Calculated properties

- BMgRh₃ in Amm2: TM density of electronic states g(E) within roughly 0.2 eV on either side of the Fermi level 0.704 states/eV per atom
- Heusler Co2MnGa in Fm-3m: HSE06 (remark: doubtful; without LO-TO splitting) maximum zone-center phonon frequency (no LO-TO splitting) 253 1/cm [measured: Co2MnGa (Fm-3m): highest zone-centre phonon = 260 cm⁻¹ (film, room-temperature infrared reflectance and transmittance)]
- ordered Cd₀.₇₅Hg₀.₂₅Se in R3m: r2SCAN (remark: doubtful) mean phonon thermal conductivity κph at a temperature of 300 K 1.653 W/(m·K), c-axis phonon thermal conductivity κph at T = 300 K 1.173 W/(m·K), directionally averaged lattice thermal conductivity at 300 K without isotope scattering 1.671 W/(m·K)
- NbNi in P4/mmm, lattice parameters set to VNi values: MS2 magnetization M 0.02 μB per atom
- Bi₂Cs₂O₅ in P1, -2.25% uniaxial strain parallel to [100]: PBEsol calculated smallest direct gap 1.493 eV
- La2Se in Cmc21: PBEsol mean atomic volume 33.1 Å3/atom
- ordered Zr₂Al₀.₅Ga₀.₅ in I422: r2SCAN density 6.183 g/cc, mean nearest-neighbour (NN) spacing 2.837 Å, lattice parameter along the a axis 6.773 Å, c lattice constant 5.405 Å, mean distance d_avg of the 2 nearest atoms from the Al site 2.702 Å
- Fe₂GeSiY in I4mm: PBEsol transverse elastic wave velocity in the polycrystal 3.285 km/s, θD from elastic constants 442.8 K
- rhombohedral lanthanum ferrite, (0001) plane strained biaxially by -2.4%: r2SCAN lattice strain Δd/d0 of the (0001) planes 1.281 %
- antiperovskite Ba3SnO in Pm-3m: PET-OMAD-S (machine-learned potential) lowest Γ-point phonon frequency excluding acoustic modes (imaginary reported as negative) 35.51 1/cm
- theta-Al₂Cu in I4/mcm: PBEsol density of electronic states g(E) within roughly 0.2 eV on either side of the Fermi level 0.342 states/eV per atom
- Rb2Na2ThO4 in C2/m: r2SCAN E_form -2.29 eV atom⁻¹
- K2MgZnAu2Se4 in C222: HSE06 (remark: doubtful) orientationally averaged effective hole mass (harmonic average) 0.470 m_0
- ordered Mg₀.₅Zn₀.₅O in R3m, -4.5% uniaxial strain parallel to [112̄0]: HSE06 calculated VBM–CBM gap 3.30 eV [measured: Mg0.5Zn0.5O (alloy, P63mc): band gap = 4.5 eV (film)]
- Si₂TaTi in Pmc2₁: HSE06 (remark: doubtful: it includes the strain energy of another functional's geometry) E_form -0.68 eV atom⁻¹
- Cu₂GeSc₂Sn in P3m1: LDA mean atomic volume 16.7 Å3/atom
- CuMnZn₆ in P4/mmm, (001) plane strained biaxially by +1%: r2SCAN lattice strain Δd/d0 of the (001) planes -1.466 %
- 4H-SnS2 in P63mc, +2.25% shear strain between [1-100] and [0001]: rev-vdW-DF2 calculated VBM–CBM gap 0.98 eV [measured: unstrained SnS2 (4-layer polytype, P63mc): band gap = 2.22 eV (optical absorption)]
- CaGa₂O₇P₂ in R32, lattice parameters set to CaGa₂As₂O₇ values: GW (G0W0 from r2SCAN) calculated VBM–CBM gap 5.77 eV
- Al₆AsP₄Sb in P3m1: r2SCAN mean atomic volume 22.3 Å3/atom
- ordered MgS₀.₂₅Se₀.₇₅ in Pm3̄m, +1.6% uniaxial deformation along [110], cell otherwise fixed: BLYP energy difference ΔE with respect to the unstrained lattice 1.979 meV/atom, axial stress under uniaxial loading (tensile positive) 1.822 GPa
- BrLaSe in P4/nmm: rVV10 lowest Γ-point phonon frequency excluding acoustic modes (imaginary reported as negative) 58.03 1/cm
- MoNbSi₄ in C2/m: PET-OMAD-S (machine-learned potential) incompressibility 178 GPa
- Al₂GaN₄Sc in P4̄2m: PET-MAD-S 1.6 (machine-learned potential) (remark: without LO-TO splitting) maximum zone-center phonon frequency (no LO-TO splitting) 727 1/cm
- ordered Sn₀.₅Si₀.₅C₃ in P3m1: HSE06 mean atomic volume 9.3 Å3/atom
- Ag₂Au₂O₄PbSn in C2: PBEsol lowest Γ-point phonon frequency excluding acoustic modes (imaginary reported as negative) 25.99 1/cm
- InN in F-43m: PBEsol0 calculated smallest direct gap 1.031 eV [measured: band gap = 0.61 eV (zincblende, direct)]
- CdMgTe₄Zn₂ in Pm: PBEsol E_form -0.48 eV atom⁻¹
- Br₂Cl₄Rb₂Zr in I4/m: HSE06 (remark: without LO-TO splitting) maximum zone-center phonon frequency (no LO-TO splitting) 306 1/cm
- CsKF2 in R-3m, on the lattice of RbKF2: PBEsol static relative permittivity 6.6
- AlGa₄NSb₄ in R3m: r2SCAN mean atomic volume 25.6 Å3/atom
- CdTi₂ in C2/m: PBEsol lattice parameter along the a axis 3.984 Å, lattice parameter b 4.009 Å, c lattice constant 6.902 Å, density 6.549 g/cc, mean nearest-neighbour (NN) spacing 2.802 Å, avg. distance from Cd to its 4 NNs 2.826 Å